Computed values

* FeSn2TaO8 (Immm): MACE-MPA-0 (machine-learned potential) (remark: not the ground state) B_0 181 GPa
* Ba5Sn (P4/mmm), in the Ba5Ga lattice: TPSS calculated bandgap energy 0.00 eV
* As2S2Se (R3m): r2SCAN+D3(BJ) electron effective mass 0.22 m_e
* ordered In0.5Ga0.5P0.5Sb0.5 (Pmmm): PET-OMAD-S (machine-learned potential) enthalpy of formation 0.20 eV per atom
* NbV4Rh (F-43m), +3% uniaxial strain along [001]: r²SCAN cell volume per atom 14.3 Å^3/atom
* BaTaCoO6 (P312), in the BaTaRhO6 lattice: PBEsol density of states within about 0.2 eV of the Fermi energy 0.472 states/eV per atom, spin polarisation in the vicinity of the Fermi level -99.86 %, largest local spin magnetic moment μ_spin 1.258 μ_B
* C8H4N2O2 (P21/c): DD-r2SCANH calculated minimum direct band gap 5.747 eV
* CB4Cl6O (R3m), [11-20]–[0001] shear strain: +4.5%: LDA (remark: doubtful: the result may have an error that comes from the set-up or the analysis) m_h* (harmonic average over directions) 5.018 m_e
* MnTe (P63/mmc): PBEsol calculated density 7.173 g cm⁻³; vs lab value: MnTe (hexagonal, P63/mmc): density 6 g/cm³ (298 K)
* Al4B3P3As4 (R3m), -0.75% [0001] uniaxial strain: PBEsol electron effective mass 0.33 m_e
* SnF2O3S2 (P3121): r²SCAN calculated minimum direct band gap 0.624 eV
* Ti4AuIn3 (P4/mmm): rev-vdW-DF2 (remark: doubtful: it includes the strain energy of another functional's geometry) enthalpy of formation -0.24 eV per atom
* Pd5Al3 (Cmmm): PET-MAD-S 1.6 (machine-learned potential) lowest ω_opt(Γ) (< 0 if imaginary) 26.85 cm^-1
* VIrGe (P-42m): PBEsol C33 256.9 GPa, C44 72.41 GPa, Poisson's ratio (Hill) 0.349, longitudinal sound velocity v_l (polycrystalline) 5.129 km/s, polycrystalline transverse sound velocity 2.467 km/s, Debye temperature from elastic wave velocities 325.7 K
* Zr4B2SbS (P-6m2): HSE06 density of states within about 0.2 eV of the Fermi energy 0.316 states/eV per atom
* Ta2Ru (C2/m), +2.4% [100] uniaxial strain: r²SCAN cell volume per atom 16.7 Å^3/atom
* TiHf2S2Se4 (P3m1), pressure: 0.5 GPa: r2SCAN+rVV10 C33 45.63 GPa, C44 13.50 GPa, Poisson's ratio (Hill) 0.223
* CoNi5 (C2/m), -2% biaxial strain in the (001) plane: PET-OMat-S (machine-learned potential) cell volume per atom 10.5 Å^3/atom
* LaIrGa5 (P4/mmm): r²SCAN density of states within about 0.2 eV of the Fermi energy 0.291 states/eV per atom
* YbBiO4 (I41/amd): r²SCAN electron effective mass 0.24 m_e
* Ba6ZnAu (I4/mmm): r²SCAN enthalpy of formation -0.24 eV per atom
* octafluoronaphthalene (C10F8), pressure: 0.5 GPa: HSE06+D3 cell volume per atom 11.9 Å^3/atom; vs lab value: C10F8 (P21/c) at ambient pressure: volume 11.76 Å³/atom (100 K, diffraction)
* HfO2 (Pmn21), [100]–[010] shear strain: +2.25%: M06-2X calculated minimum direct band gap 8.845 eV; vs lab value: unstrained HfO2 (monoclinic, P21/c): smallest direct gap 5.61 eV (powder, 300 K, diffuse reflectance)
* C3H3N7O3 (P-1), -1.6% biaxial strain in the (100) plane: PET-MAD-S 1.6+D3(BJ) (machine-learned potential) cell volume per atom 10.5 Å^3/atom; vs lab value: unstrained C3H3N7O3 (P-1): volume 10.86 Å³/atom (150 K, diffraction)
* CuCo2Al3 (I4/mmm): r²SCAN cell volume per atom 11.8 Å^3/atom
* Li2MnGeSe4 (I-42m), spiral order, spins rotating in 120° steps: PBEsol+U net magnetization 0.00 Bohr magnetons per atom
* AgCuHgGeSe4 (Ama2), +2.4% [100] uniaxial strain: r²SCAN lattice parameter a 8.852 angstrom, unit-cell parameter b 8.261 angstrom, c-axis length 11.01 angstrom, calculated density 6.272 g cm⁻³, mean nearest-neighbour (NN) spacing 2.448 angstrom, shortest bond length from Hg to its first coordination sphere 2.581 angstrom
* pyrochlore-type In2Si2O7, pressure: 15 GPa: PBEsol cell volume per atom 9.1 Å^3/atom; vs lab value: In2Si2O7 (C2/m) at ambient pressure: volume 11.89 Å³/atom (300 K, diffraction)
* ordered Na3OCl0.5Br0.5 (Cmmm): PBEsol cell volume per atom 18.4 Å^3/atom
* TaRuCu2 (Pmmn): PBEsol calculated bandgap energy 0.00 eV
* GdPdAl (Pnma): PBEsol enthalpy of formation -0.87 eV per atom
* Sr2SiO4 (I4/mmm): MACE-MPA-0 (machine-learned potential) enthalpy of formation -2.95 eV per atom; vs lab value: Sr2SiO4 (phase not stated): formation enthalpy -2304.5 kJ/mol (298 K)